{"formula": "ordered CuTe0.5Se1.5", "sg": "Cc, No. 9", "xc": "derived from AMSET without the carriers' screening of phonons (r2SCAN's bands fitted to HSE06's, with spin-orbit coupling), and from the phonons' Boltzmann equation (r2SCAN)", "peak figure of merit with holes at 600 K for the lattice scaled from 300 K": 1.493}
{"formula": "La2Ni2Rh", "sg": "Cmce", "xc": "r2SCAN", "formation energy [eV/atom]": -0.46}
{"formula": "CuCr2O4", "sg": "I41/amd", "case": "gap: HSE06, wavelength: 233, period: 94, width: 28, height: 141", "xc": "r2SCAN+U with the gap of HSE06, with independent particles", "film's refractive index n at 233 nm": 2.45, "film's extinction coefficient k at 233 nm": 0.40}
{"formula": "L12 Fe3Ga", "xc": "r2SCAN", "formation energy [eV/atom]": -0.13}
{"formula": "spinel GeNi2O4", "case": "temperature: 300", "xc": "PBEsol", "share of the heat-carrying phonons' scattering that is by four-phonon collisions at 300 K by the Boltzmann equation in PBEsol [%]": 3.4, "free path beyond which half of the heat is carried at 300 K by the Boltzmann equation in PBEsol [nm]": 150.3}
{"formula": "BiO19Ta7", "sg": "P-6c2, No. 188", "xc": "r2SCAN", "electronic permittivity by r2SCAN": 5.46}
{"formula": "CaPd6Sb4", "sg": "P-6m2", "xc": "r2SCAN, with independent particles", "film's extinction coefficient k at 365 nm": 2.05, "film's refractive index n at 365 nm": 2.24}
{"formula": "Sr2ThO4", "sg": "Pbam", "xc": "r2SCAN", "density [g/cm³]": 6.56, "energy above competing phases [meV/atom]": 28, "cohesive energy [eV/atom]": 6.46}
{"formula": "AgDyIn2", "sg": "I4/mmm, No. 139", "xc": "r2SCAN", "shear modulus [GPa]": 36, "Young's modulus [GPa]": 93}
{"formula": "Cl6Rb2Se", "sg": "Fm-3m, No. 225", "xc": "HSE06", "computed least direct gap [eV]": 3.46}
{"formula": "(001)-oriented AlGaMn surface", "sg": "Amm2, No. 38", "xc": "r2SCAN", "surface energy [J/m2]": 1.37}
{"formula": "Nb3Si2", "sg": "P4/mbm, No. 127", "xc": "r2SCAN", "density [g/cm³]": 7.01, "energy above competing phases [meV/atom]": 16, "cohesive energy [eV/atom]": 6.43, "states at Fermi level [per eV per atom]": 0.66}
{"formula": "Zr2AsS", "sg": "R3m", "xc": "G0W0@r2SCAN", "lifetime of electrons at 2 eV by G0W0 [fs]": 4.4, "inelastic mean free path of electrons at 2 eV by G0W0 [nm]": 1.8, "inelastic mean free path of electrons at 5 eV by G0W0 [nm]": 0.6, "lifetime of holes at 2 eV by G0W0 [fs]": 5.0, "inelastic mean free path of holes at 2 eV by G0W0 [nm]": 2.1}
{"formula": "B2MgO6Zr", "sg": "R-3, No. 148", "xc": "HSE06", "highest vibration at Γ, without the longitudinal shift, in HSE06 [cm⁻¹]": 1258, "scattering efficiency of the strongest Raman line above 50 cm⁻¹ in HSE06 [10⁻⁹ per cm and steradian]": 39.0, "scattering efficiency of all the Raman lines above 50 cm⁻¹, longitudinal ones aside, in HSE06 [10⁻⁹ per cm and steradian]": 152.2, "share of the strongest Raman line in the spectrum's area, in HSE06 [%]": 26}
{"formula": "Au3Nb", "sg": "P4/mmm, No. 123", "xc": "r2SCAN+rVV10", "volume [Å³/atom]": 17.2}
{"formula": "Co2Hf3In3", "sg": "P-62m, No. 189", "xc": "PBEsol", "shear modulus [GPa]": 67, "Young's modulus [GPa]": 172}
{"formula": "Nb6GaC4", "sg": "P63/mmc", "xc": "r2SCAN", "ratio of the second-greatest to the greatest of the three principal plasma energies": 0.98, "share of sunlight that a flat surface absorbs [%]": 41, "transmittance of daylight through a film 10 nm thick [%]": 18, "plasmonic quality −ε1/ε2 at 633 nm": 0.00, "reflectance at 633 nm [%]": 55, "contrast of the reflectance between polarisations at 633 nm [points]": 2}
{"formula": "SiTe", "sg": "Pnma, No. 62", "xc": "r2SCAN+rVV10", "shear modulus [GPa]": 13, "Young's modulus [GPa]": 34}
{"formula": "Mg3N2", "sg": "Ia-3", "xc": "evGW0", "computed band gap [eV]": 3.44, "lab value": "band gap = 2.8 eV (anti-bixbyite)"}
{"formula": "BiIrS", "sg": "P213", "case": "temperature: 300, mass of: S, mass: 79.0", "xc": "Boltzmann equation in r2SCAN, with S's mass set to 79", "share of the lattice thermal conductivity that is tunnelling between modes at 300 K by the Boltzmann equation in r2SCAN, with one element's mass changed [%]": 0.81, "share of the heat-carrying phonons' scattering that is by four-phonon collisions at 300 K by the Boltzmann equation in r2SCAN, with one element's mass changed [%]": 2.6, "free path beyond which half of the heat is carried at 300 K by the Boltzmann equation in r2SCAN, with one element's mass changed [nm]": 101.6, "lattice thermal conductivity along a at 300 K by the Boltzmann equation in r2SCAN, with one element's mass changed [W/(m K)]": 9.47, "lattice thermal conductivity along b at 300 K by the Boltzmann equation in r2SCAN, with one element's mass changed [W/(m K)]": 9.47, "lattice thermal conductivity along c at 300 K by the Boltzmann equation in r2SCAN, with one element's mass changed [W/(m K)]": 9.47}
{"formula": "Ge2LiN3", "sg": "Cmc21, No. 36", "xc": "HSE06", "computed least direct gap [eV]": 4.16, "lab value": "band gap = 4.16 eV"}
{"formula": "BeCdS2", "sg": "Pna21, No. 33", "xc": "HSE06", "computed band gap [eV]": 3.61}
{"formula": "CrO4Rb2", "sg": "Pnma, No. 62", "xc": "strained cells' stresses (r2SCAN)", "longitudinal modulus, as AMSET was given it [GPa]": 47}
{"formula": "double perovskite GdO6RuSr2", "xc": "r2SCAN", "formation energy [eV/atom]": -2.68}